DFT results

## rhombohedral PtLa$_2$Se (R$\bar{3}$m, no. 166)
r2SCAN+SOC results
remark: doubtful: it includes the strain energy of another functional's geometry
ΔH$_f$: -1.71 eV per atom

## KRuO3 (R-3m)
HSE06 hybrid DFT results
remark: doubtful: it includes the strain energy of another functional's geometry
ΔH$_f$: -1.09 eV per atom

## ScTaGa (P4/nmm)
r2SCAN+D3(BJ)-ATM results
ΔH$_f$: -0.46 eV per atom

## CeCuOTe (P4/nmm)
HSE06 hybrid DFT results
remark: doubtful: it includes the strain energy of another functional's geometry
ΔH$_f$: -2.19 eV per atom

## monoclinic BiIn$_2$LaSe$_4$ (P2/m, no. 10)
GGA-PBEsol results
ΔH$_f$: -0.82 eV per atom

## ZrGa2 (Cmmm)
GGA-PBEsol results
ΔH$_f$: -0.64 eV per atom

## trigonal AlNiPdHf (P$\bar{3}$m1, no. 164)
GGA-PBEsol results
ΔH$_f$: -0.74 eV per atom

## monoclinic ordered MgAl$_{1.5}$Ga$_{0.5}$O$_4$ (Cm, no. 8)
r2SCAN meta-GGA results
ΔH$_f$: -2.98 eV per atom

## monoclinic AgYCaS$_3$ (P2$_1$/m, no. 11)
r2SCAN+SOC results
remark: doubtful: it includes the strain energy of another functional's geometry
ΔH$_f$: -1.82 eV per atom

## tetragonal Ta$_2$TiSi$_2$ (P4/mbm, no. 127)
BEEF-vdW results
remark: doubtful: it includes the strain energy of another functional's geometry
ΔH$_f$: -0.67 eV per atom

## Hf2Zn (I4/mmm)
OFR2 results
remark: doubtful: it includes the strain energy of another functional's geometry
ΔH$_f$: -0.18 eV per atom

## orthorhombic silicon mononitride (Pnnm, no. 58)
vdW-DF3-opt1 results
remark: doubtful: it includes the strain energy of another functional's geometry
ΔH$_f$: -0.99 eV per atom

## monoclinic AlVTa$_2$Nb$_2$ (C2/m, no. 12)
SCAN results
remark: doubtful: it includes the strain energy of another functional's geometry
ΔH$_f$: -0.07 eV per atom

## orthorhombic ordered Sn$_{0.375}$Si$_{0.125}$Ge$_{0.5}$C (Fmm2, no. 42)
DFT-LDA results
remark: doubtful: it includes the strain energy of another functional's geometry
ΔH$_f$: 0.52 eV per atom

## ZrTi3Fe4H4 (Fmm2)
r2SCAN meta-GGA results
remark: doubtful: a missing or small moment may come from starting with too little spin, or none
ΔH$_f$: -0.15 eV per atom

## tetragonal Zr$_2$HfCo$_6$Si$_6$ (I4/mmm, no. 139)
AM05 results
remark: doubtful: it includes the strain energy of another functional's geometry
ΔH$_f$: -0.90 eV per atom

## rhombohedral Fe$_6$ScGe$_4$ (R$\bar{3}$m, no. 166)
r2SCAN meta-GGA results
remark: not the ground state
ΔH$_f$: -0.23 eV per atom

## tetragonal La$_2$Sb (P4/nmm, no. 129)
GGA-PBEsol results
ΔH$_f$: -0.88 eV per atom
experiment: La2Sb (I4/mmm): formation enthalpy = -293.8 kJ/mol (300 K, direct-reaction isoperibol calorimetry)

## triclinic Pb$_2$AuAgNa$_2$Se$_4$ (P$\bar{1}$, no. 2)
HSE06 hybrid DFT results
ΔH$_f$: -0.63 eV per atom

## tetragonal AlCuPd$_2$ (I4/mmm, no. 139)
vdW-DF2 results
remark: doubtful: it includes the strain energy of another functional's geometry
ΔH$_f$: -0.48 eV per atom

## orthorhombic Ru$_4$Fe$_2$Ti$_3$Si$_3$ (Imm2, no. 44)
SevenNet-l3i5 (machine-learned potential) results
ΔH$_f$: -0.80 eV per atom

## tetragonal Y$_2$GeMoO$_8$ (I$\bar{4}$, no. 82)
r2SCAN+D3(BJ) results
ΔH$_f$: -2.95 eV per atom

## orthorhombic ordered GeSe$_{0.5}$Te$_{0.5}$ (Pmc2$_1$, no. 26)
DFT-LDA results
remark: doubtful: it includes the strain energy of another functional's geometry
ΔH$_f$: -0.08 eV per atom

## rhombohedral Zr$_4$S$_3$OH$_4$Br$_4$ (R3m, no. 160)
rMS-RPBEl results
remark: doubtful: it includes the strain energy of another functional's geometry
ΔH$_f$: -1.25 eV per atom